Simulation summary

Crystal, Symmetry, System, Method, Result, expt.
In3GaTe2Se2, P3m1, -, PET-OMAD-S+D3(BJ) (machine-learned potential), volume 28.8 Å³/atom, -
Nb2MoVO8, Pm, -1% uniaxial strain along [100], PBEsol, "density of states within about 0.4 eV of the Fermi level 0.523 states/eV per atom; spin polarisation near the Fermi level 17.94 %; largest spin moment on one atom 1.359 μB; energy relative to the unstrained cell 0.541 meV/atom; uniaxial stress, positive in tension -1.386 GPa", -
tetragonal LiPdGa2, #123, "P4/mmm chemical order, 67% hetero-pairs", r2SCAN, volume 14.3 Å³/atom, LiPdGa2 (Fm-3m): volume 13.87 Å³/atom (diffraction)
tetragonal GeSiC2, #115, "biaxial ε∥ = -0.75%, (001) plane", PBE+D3, hole mass (harmonic mean over directions) 0.423 m_e, -